Calculated properties

* Ni₂Pt (#71), (001)-oriented surface, 7.7 Å thick layer: r2SCAN density of states within about 0.2 eV of the Fermi level 0.885 states/eV per atom, spin polarisation near the Fermi level -67.80 %, largest spin moment on one atom 0.987 μB
* W (Im-3m): AM05 volume 15.7 Å³ per atom [expt.: volume 15.85 Å³/atom (298 K, diffraction)]
* VNbO₅ (#10): r2SCAN volume 15.2 Å³ per atom
* KPt2Se3 (R-3m), Cu substituting for Pt (6-fold site), 1 in 8: PET-OMat-S (machine-learned potential) substitution energy 1.64 eV
* Ag₂LiBr₃ (#10), Cd-for-Ag substitution (CdAg) (site 2 of 3), substituted fraction x = 1/8: PBEsol lattice constant a 5.661 Å, lattice constant b 5.668 Å, lattice constant c 8.941 Å, mean distance from the doped site to its 6 nearest neighbours 2.889 Å, change in volume per atom 1.851 %
* Mg4InSb (R-3m), neutral Sb-on-In antisite, 24-atom cell, from the pure elements: PET-OMat-S (machine-learned potential) formation energy -0.36 eV
* In4PN3 (P-43m), Te substituting for P, 1 in 4: r2SCAN (remark: doubtful) substitution energy 0.84 eV
* chalcopyrite SnBeAs₂, (110)-oriented surface, 7.9 Å thick layer: r2SCAN mean distance to the nearest neighbour 2.327 Å, distance between the film's outermost nuclei 6.537 Å, shortest distance between two atoms 2.212 Å
* Ba4Mg2In2Si3Ge (Fmm2), neutral In vacancy, 24-atom cell, from the pure elements: r2SCAN formation energy 1.68 eV
* gamma-GaSe (R3m), neutral Se-on-Ga antisite (site 2 of 2), under -1% of biaxial strain in the (0001) plane, 28-atom cell: LDA calculated widest gap near the Fermi level 0.690 eV, calculated gap between filled and empty levels 0.000 eV [expt.: undoped GaSe (R3m): band gap 2.1 eV (Photoluminescence)]
* InSc2AlO6 (R3): PBE hole mass (harmonic mean over directions) 1.740 m_e
* Sn₄Pd (#68), (001)-oriented surface, 6.4 Å thick layer: vdW-DF-cx density of states within about 0.2 eV of the Fermi level 0.469 states/eV per atom
* R8 silicon (#148), neutral monovacancy (VSi) (site 1 of 2), 32-site supercell, all Δμ = 0 relative to the elemental phases: PBE formation energy 2.62 eV
* Pt2GeSi, (100) film, about 7 Å thick ({110} on the underlying tetragonal axes), with Ta for the outermost Ge: PW91 work function 4.80 eV
* BiFe₂V₂Sb (#115): LDA (remark: doubtful: it includes the strain energy of another functional's geometry) energy of mixing from VFeSb and VFeBi in the F-43m structure 4.435 meV/atom
* Bi₃SbTe₆ (#8), nanosheet, 1-layer-thick film: LDA electron affinity 4.61 eV